r2SCAN gives LaHf3N4 in P63/mmc a calculated density of 11.73 g/cm^3, an energy above the convex hull of competing phases of 43 meV atom⁻¹, a crystal binding energy relative to isolated atoms of 7.09 eV per atom and a D(E_F) of 0.30 per eV per atom. r2SCAN predicts that AgCd2InSe4 in I-42m has a total magnetic moment per atom of 0.00 μB per atom. r2SCAN, with independent particles predicts that Mn₃Zn₁₁ in No. 71 has a k (film, λ = 365 nm) of 3.45 and a film refractive index at 365 nm of 1.80. HSE06 gives CuAlGeS₄ in No. 82 an E_form of -0.72 eV per atom. r2SCAN with the gap of HSE06, with independent particles predicts that BaLaInO₄ in No. 29 has a highest principal refractive index n_max (450 nm) of 2.08. r2SCAN predicts that HoCoGe in No. 62 (remark: 4f moments left out) has a max. atomic moment of 1.27 μB, a μ_0M of 0.00 T, a magnitude of the spin polarization at the Fermi level of 0.00 % and a lowest energy among non-FM spin configurations, referenced to FM of -65 meV per magnetic atom. As measured, it has a saturation moment per atom of 2.833 μB (polycrystal, 5 K, SQUID magnetization at 5 T). r2SCAN gives Zr₂TaGe₂ in No. 127 a total magnetic moment per atom of 0.00 μB per atom. r2SCAN predicts that RhIrB(210) surface in No. 62 has a work function φ of 5.38 eV. r2SCAN gives 3C-GeC(311) surface (remark: may be polar) a γ_surf of 2.69 J m⁻². DD-r2SCANH with spin-orbit coupling predicts that GaAlSb2 in R3m has a computed bandgap energy of 0.90 eV. r2SCAN+rVV10 predicts that GaPSe₂S₂ in No. 5 has an E_form of -0.43 eV per atom. r2SCAN gives Rh2Ag in P-3m1 a total magnetic moment per atom of 0.00 μB per atom. r2SCANh predicts that Mg2GeSiN4 in Pmn21 has an ε_inf of 4.25, a min. optical phonon freq. (Γ point) of 171 cm-1 and a highest zone-centre phonon wavenumber with the longitudinal-optical (LO) correction of 975 cm-1. isotropic Eliashberg theory in r2SCAN gives Mg₂Cu in No. 70 a r2SCAN superconducting transition temperature from isotropic Eliashberg theory including any spin-orbit correction of 0.0 K. Boltzmann equation in r2SCAN, with H's mass set to 19 predicts that YHS in No. 187 (temperature: 300, mass of: H, mass: 19.0) has a share of κ_lat due to interband phonon tunnelling at 300 K (r2SCAN, Boltzmann equation, mass substitution on one element) of 0.00 %, a four-phonon scattering fraction for heat-carrying modes at 300 K from the Boltzmann transport equation with r2SCAN and an altered atomic mass for one element of 6.0 %, a Λ_50 at 300 K (phonon BTE, r2SCAN, mass of one element changed) of 27.5 nm, an a-axis lattice thermal conductivity κ_lat at 300 K with mass substitution on one element (r2SCAN, phonon BTE) of 18.82 W m⁻¹ K⁻¹, a r2SCAN lattice thermal conductivity κ_lat in the b direction at 300 K from the Boltzmann transport equation with one element's mass altered of 18.82 W m⁻¹ K⁻¹ and a lattice thermal conductivity along the c axis at 300 K (BTE, r2SCAN, one element's mass modified) of 13.09 W m⁻¹ K⁻¹. PBEsol gives Sc₄Ti₃O₁₂ in No. 2 (temperature: 300, grain: 20) a phonon thermal conductivity κ_ph in the best heat-conducting direction at 300 K (Boltzmann transport, PBEsol functional) of 3.98 W m⁻¹ K⁻¹, a κ_l,avg (300 K, isotopically pure, BTE, PBEsol) of 3.35 W m⁻¹ K⁻¹, a PBEsol-BTE ratio of four-phonon to total scattering for heat-transporting modes at T = 300 K of 13.9 %, a MFP above which phonons contribute half of κ_L at 300 K from the Boltzmann transport equation with PBEsol of 16.1 nm, a κ_lat (a axis, 300 K, PBEsol BTE) of 2.95 W m⁻¹ K⁻¹ and a lattice thermal conductivity along the b axis at 300 K from the Boltzmann transport equation with PBEsol of 3.85 W m⁻¹ K⁻¹. r2SCAN+rVV10 gives NaGeN in No. 186 a calculated density of 4.35 g/cm^3, an energy above the convex hull of competing phases of 52 meV atom⁻¹ and a crystal binding energy relative to isolated atoms of 3.60 eV per atom. r2SCAN, with independent particles gives kagome FeSn a k (film, λ = 248 nm) of 2.39 and a film refractive index at 248 nm of 2.55. r2SCAN predicts that Ta₆W₅Fe in No. 71 has a calculated density of 17.34 g/cm^3, an energy above the convex hull of competing phases of 39 meV atom⁻¹, a crystal binding energy relative to isolated atoms of 7.75 eV per atom and a D(E_F) of 0.53 per eV per atom. r2SCAN, for the best-conducting or the mean polarisation predicts that Y3Co2B2N3 in I4/mmm (remark: above a zero of ε1 at 0.48 eV that is too damped to count) has a lowest plasmon energy for the most conductive or the average polarisation of 13.04 eV. r2SCAN's bands fitted to HSE06's (with spin-orbit coupling) predicts that Mg₂PbGeP₄ in No. 82 has a SOC-included HSE06 gap of the input bands of 1.58 eV. HSE06 predicts that 2H-SiC in No. 186 has a computed smallest direct band-gap energy E_g,dir of 5.06 eV. In the lab, SiC (3C, F-43m) shows a smallest direct gap of 6.0 eV (298 K). Boltzmann equation in r2SCAN gives Ag2ZnGeTeS3 in Cm an off-diagonal fraction κ_OD/κ_L at 300 K (BTE, r2SCAN) of 13.43 %, a r2SCAN Boltzmann-transport lattice thermal conductivity anisotropy (highest/lowest direction) at 300 K of 2.01, a minimum over directions of the lattice thermal conductivity κ_l at 300 K from r2SCAN Boltzmann transport of 0.67 W m⁻¹ K⁻¹, an average relative linewidth ⟨Γ/ω⟩ at 300 K from the r2SCAN phonon Boltzmann equation of 4.92 % and a κ_l,avg at T = 300 K (r²SCAN) of 1.02 W m⁻¹ K⁻¹. r2SCAN predicts that BaCu6P2 in P4/mmm has a total magnetic moment per atom of 0.00 μB per atom. linear response in r2SCAN gives Li₅Sn in No. 191 an EPC constant λ of 0.52. r2SCAN predicts that Y₂NiGe in No. 11 has an incompressibility of 83 GPa. B3LYP predicts that Cu₂CdGeTe₂S₂ in No. 5 has a volume per atom of 25.5 Å³/atom. r2SCAN+U gives NaNiB₃O₇ in No. 67 an incompressibility of 177 GPa. r2SCAN+U predicts that Mg14FeVO16 in Pmmm has a volume per atom of 9.4 Å³/atom. r2SCAN, from the Fermi surface predicts that SrPdPb in No. 62 has a ⟨ħω_p⟩ of 3.18 eV. r2SCAN gives Ca3RhC4 in Immm a volume per atom of 14.5 Å³/atom. Boltzmann equation in r2SCAN+rVV10 gives chalcopyrite BeSiAs2 in I-42d an off-diagonal fraction κ_OD/κ_L at 300 K (BTE, r2SCAN) of 0.34 %, a r2SCAN Boltzmann-transport lattice thermal conductivity anisotropy (highest/lowest direction) at 300 K of 1.02, a minimum over directions of the lattice thermal conductivity κ_l at 300 K from r2SCAN Boltzmann transport of 126.28 W m⁻¹ K⁻¹, an average relative linewidth ⟨Γ/ω⟩ at 300 K from the r2SCAN phonon Boltzmann equation of 0.20 % and a κ_l,avg (300 K, phonon BTE, r2SCAN) of 127.09 W m⁻¹ K⁻¹.